Simulation summary

Calculations on chalcopyrite CuGaS$_2$ with HSE06 yield an E$_f$ of -0.72 eV atom⁻¹.
Calculations on Hg$_2$S$_2$SeTe$_3$Zn$_4$ (space group Cm) with r2SCAN yield an E$_f$ of -0.50 eV atom⁻¹.
With r2SCAN, we obtain for Be2SnGeSb4 (space group I-4) an E$_f$ of 0.00 eV atom⁻¹.
Calculations on Cs$_2$Cu$_2$Te$_4$Zr (space group C222) with HSE06 yield an E$_f$ of -0.88 eV atom⁻¹.
With PBEsol, we obtain for FeIn$_3$ (space group P4$_2$/mnm) an E$_f$ of 0.02 eV atom⁻¹.
Calculations on BaIn$_2$O$_4$ (space group I4/mmm) with PBEsol+D3(BJ) yield an E$_f$ of -1.99 eV atom⁻¹.
Calculations on Ir$_7$Pd$_2$ (space group P$\bar{6}$2m) with LDA (remark: doubtful: it includes the strain energy of another functional's geometry) yield an E$_f$ of 0.22 eV atom⁻¹.
Calculations on C$_3$Hf$_4$Si (space group P6$_3$/mmc) with LDA (remark: doubtful: it includes the strain energy of another functional's geometry) yield an E$_f$ of -0.96 eV atom⁻¹.
Calculations on GeNi$_4$Pd$_4$Si$_3$ (space group I4mm) with HSE06 yield an E$_f$ of -0.72 eV atom⁻¹.
Calculations on NTi$_6$Y$_2$ (space group P$\bar{3}$m1) with PBEsol yield an E$_f$ of -0.32 eV atom⁻¹.
With LDA, we obtain for C$_{14}$H$_{10}$In$_2$Cl$_4$O$_4$ (space group P$\bar{1}$) (remark: doubtful: it includes the strain energy of another functional's geometry) an E$_f$ of -0.49 eV atom⁻¹.
With PBEsol, we obtain for N$_4$RuZr$_4$ (space group I4/m) an E$_f$ of -1.49 eV atom⁻¹.
With r2SCAN, we obtain for Ga$_2$Pd$_3$SnSr$_3$ (space group Cm) an E$_f$ of -0.68 eV atom⁻¹.
With SCAN+rVV10, we obtain for GdO$_4$Ta (space group P2/c) (remark: doubtful: it includes the strain energy of another functional's geometry) an E$_f$ of -3.57 eV atom⁻¹.
In the lab, HgS (P3221) shows a formation enthalpy of -58.2 kJ/mol, or -0.302 eV/atom (α (cinnabar), 298 K). With LDA, we obtain for alpha-HgS an E$_f$ of -0.24 eV atom⁻¹.
Calculations on HfSi$_2$Zr$_2$ (space group P3m1) with r2SCAN yield an E$_f$ of -0.27 eV atom⁻¹.
Calculations on C4H10N4S2 (space group P21/c) with LDA (remark: doubtful: it includes the strain energy of another functional's geometry) yield an E$_f$ of -0.28 eV atom⁻¹.
Calculations on Ni2CuSn4 (space group R-3m) with MACE-MPA-0 (machine-learned potential) yield an E$_f$ of -0.15 eV atom⁻¹.
Calculations on MnO$_8$Sb$_2$Sn (space group Cmmm) with optB88-vdW (remark: not the ground state; doubtful: it includes the strain energy of another functional's geometry) yield an E$_f$ of -1.55 eV atom⁻¹.
With SevenNet-0 (machine-learned potential), we obtain for F$_2$GaH$_4$Y (space group I4/mmm) an E$_f$ of -1.10 eV atom⁻¹.
Calculations on Cu2Te2Se (space group C2/m) with HSE06 (remark: doubtful: it includes the strain energy of another functional's geometry) yield an E$_f$ of 0.00 eV atom⁻¹.
With r2SCAN, we obtain for Ba2OsCoO6 (space group Fm-3m) (remark: not the ground state; doubtful: the cell isn't fully relaxed) an E$_f$ of -2.07 eV atom⁻¹.
With PET-OMat-S (machine-learned potential), we obtain for MnNiSb$_2$ (space group P$\bar{3}$m1) (remark: not the ground state) an E$_f$ of -0.14 eV atom⁻¹.
Calculations on MoO$_5$V (space group P4/n) with r2SCAN yield an E$_f$ of -2.35 eV atom⁻¹.
Calculations on NbCr3C4 (space group Pm-3m) with PBEsol yield an E$_f$ of 0.02 eV atom⁻¹.
Calculations on Nb$_6$Ta (space group I4/mmm) with HSE06 yield an E$_f$ of 0.00 eV atom⁻¹.
With PET-MAD-S 1.6+D3(BJ) (machine-learned potential), we obtain for Al$_4$As$_3$Ga$_4$Sb$_5$ (space group P3m1) an E$_f$ of -0.29 eV atom⁻¹.
Calculations on AuO$_2$Sm (space group R$\bar{3}$m) with SCAN+rVV10 (remark: doubtful: it includes the strain energy of another functional's geometry) yield an E$_f$ of -2.27 eV atom⁻¹.
With LDA, we obtain for Li$_5$O$_5$Sb (space group C2/m) an E$_f$ of -2.11 eV atom⁻¹.
Calculations on C8H10N2O6 (space group P1) with HSE06+D3(BJ) (remark: doubtful: it includes the strain energy of another functional's geometry) yield an E$_f$ of -0.51 eV atom⁻¹.
Calculations on Au$_3$Bi (space group I4/mmm) with PET-OMat-S (machine-learned potential) yield an E$_f$ of 0.04 eV atom⁻¹.
As measured, Ga2Pu (P6/mmm) has a formation enthalpy of -189.9 kJ/mol, or -0.6562 eV/atom (solution calorimetry). With MACE-MPA-0 (machine-learned potential), we obtain for Ga$_2$Pu (space group P6/mmm) an E$_f$ of -0.48 eV atom⁻¹.